Calculated properties

Compound, Symmetry, System, Method, Result, measured
hexagonal YAs, P63/mmc, -, r2SCAN+rVV10, average volume per atom 29.9 Å^3/atom, YAs (Fm-3m): volume = 24.21 Å³/atom (diffraction)
MgW6O12, R-3, -, r2SCAN meta-GGA, E_hull (compound itself excluded from the hull) 45 meV atom⁻¹, -
monoclinic NaBi7Cu7RuO8Se8, Pm, -, HSE06 hybrid DFT, theoretical bandgap 0.79 eV, -
TiPd4Zn3, I4/mmm, (116) surface, r2SCAN meta-GGA, work function φ 4.47 eV, -